Simulation summary

| Compound | Space group | Case | measured | Method | Remark | Result |
|---|---|---|---|---|---|---|
| L12 PdCu3 | Pm-3m | - | - | WC | - | DOS near E_F (about ±0.2 eV) 0.377 states/eV per atom; avg. Fermi velocity v_F 6.199 10⁵ m/s |
| W3MoS8 | Imm2 | - | Mo0.25W0.75S2 (alloy, P63/mmc): optical gap = 1.9 eV (1 layer, reflectance contrast at room temperature) | PBE+D3(BJ) | - | calculated widest band gap in the vicinity of the Fermi level 0.848 eV; calculated energy gap between occupied and unoccupied states 0.848 eV |
| Te(0 0 1) slab | Pm-3m | film thickness 12.8 Å | - | LDA | - | DOS near E_F (about ±0.2 eV) 0.572 states/eV per atom |
| GeSi2O6 | C2 | neutral Si_Ge defect, vs. pure elements, 36 atoms/cell | - | PBE | doubtful: it includes the strain energy of another functional's geometry | formation energy -3.87 eV |
| LiAl | R-3m | neutral Al vacancy, under +2% of biaxial strain in the (111) plane, 32-atom cell, Li-rich | - | PBE | doubtful: it includes the strain energy of another functional's geometry | formation energy 0.52 eV |
| Ge5Sn(11-20) slab | P3m1 | slab thickness 6.2 Å, H-passivated | - | MACE-MPA-0 (machine-learned potential) | - | excess energy per unit surface area vs. the bulk and free H2 molecules 0.338 J/m² |
| Rh2Al9 | - | (001) thin film, ~9 Å thick, outermost Al replaced by Pt | - | PBEsol | - | DOS near E_F (about ±0.2 eV) 0.460 states/eV per atom |
| NiAs-type CrTe | - | Br_Te defect, doped with 16.7% bromine | - | SCAN | - | DOS near E_F (about ±0.4 eV) 0.359 states/eV per atom; spin polarisation of the electronic states near the Fermi level 98.71 %; net spin magnetization integrated over the cell 25 μB; maximum spin magnetic moment on a single atom 4.060 μB |
| Zr3Ge3N8 | R3 | C substituting for N (next to 3 Ge), 1 in 16 | - | PBE | - | net spin magnetization integrated over the cell 1 μB; maximum spin magnetic moment on a single atom 0.504 μB |
| MnFeNi | I4mm | - | - | PET-OMat-S (machine-learned potential) | not the ground state | lowest optical phonon frequency at Γ (imaginary shown as negative) 159.6 cm^-1 |
| KNaTaNbO6 | R3m | - | - | PBEsol | - | average volume per atom 12.5 Å³ per atom |
| GeSiCSn | P3m1 | neutral Ge_Si defect, vs. pure elements, 36 atoms/cell | - | PBE | - | formation energy 0.42 eV |
| Y3Pd4 | R-3 | - | - | r2SCAN | - | length of lattice vector a 13.21 Å; c 5.730 Å |
| InTe | R3m | 2D slab, 3 ML | - | PBE+D3(BJ) | doubtful | electron affinity (EA) 4.10 eV |
| TiSn2GeO8 | P-1 | - | - | HSEsol | doubtful: it includes the strain energy of another functional's geometry | mixing enthalpy with respect to C2/m Sn3GeO8 and C2/m Ti3GeO8 12.61 meV atom⁻¹ |
| HgSbS3 | - | sheet | - | HSE06@PBE | - | calculated band gap 2.18 eV |
| AlInN2 | P-4m2 | - | - | optB88-vdW | - | θ_D from the mean sound velocity 523.4 K |
| SrCu2As2 | I4/mmm | (101) surface, 11.6 Å film | - | r2SCAN | - | WF 4.79 eV |
| CuCrBr4 | P2/m | Se_Br defect (next to 1 Cr and 2 Cu), 1-in-16 replacement | - | MACE-MPA-0 (machine-learned potential) | doubtful: it includes the strain energy of another functional's geometry | substitutional energy 0.77 eV |
| Zn5SSe3Te(0 1 0) slab | Imm2 | film thickness 4.0 Å | - | PBEsol | - | electron affinity (EA) 3.36 eV |
| GaAlN2(11-20) slab | R3m | film thickness 4.7 Å | - | HSE06@PBE | - | calculated min. direct gap 2.545 eV |
| InAlO3(1 0 0) slab | C2/m | film thickness 18.9 Å | - | PBEsol | - | IP 6.71 eV |
| Ti2Sn3S10 | C2/m | 2D slab, 2 ML | - | PBE+D3(BJ) | - | IP 6.35 eV |
| InGa4P5(1 0 0) slab | Imm2 | film thickness 7.9 Å | - | HSE06@PBE | - | IP 5.78 eV |
| In2GaTe2Se | P3m1 | Zn_Ga defect, 1-in-4 replacement | - | r2SCAN | - | length of lattice vector a 4.243 Å; c 10.37 Å; ⟨d⟩ from the doped site to its 6 NNs 2.851 Å; lattice volume change on a per-atom basis -1.136 % |
| alpha-PbO2-type GeO2 | Pbcn | (100) surface, 8.8 Å film | - | PBE | - | surface energy σ 1.33 J/m² |
| InAlSb2(11-20) slab | P3m1 | film thickness 8.9 Å | - | rSCAN | - | IP 5.18 eV |
| γ-Ge3N4 | Fd-3m | - | - | revPBE | - | average volume per atom 10.4 Å³ per atom |
| GeSiO4 | P21212 | - | - | MS2 | doubtful: it includes the strain energy of another functional's geometry | enthalpy of formation -2.23 eV per atom |
| Ga4P2AsSb(11-20) slab | R3m | film thickness 8.1 Å | - | PET-OMat-S (machine-learned potential) | - | surface energy σ 0.50 J/m² |
| In2Ga2AlP5 | R3m | - | - | SevenNet-l3i5 (machine-learned potential) | - | bulk modulus K 61 GPa |
| NaOH | Pbcm | neutral V_O defect, vs. pure elements, 24 atoms/cell | - | PBEsol | - | formation energy 3.76 eV |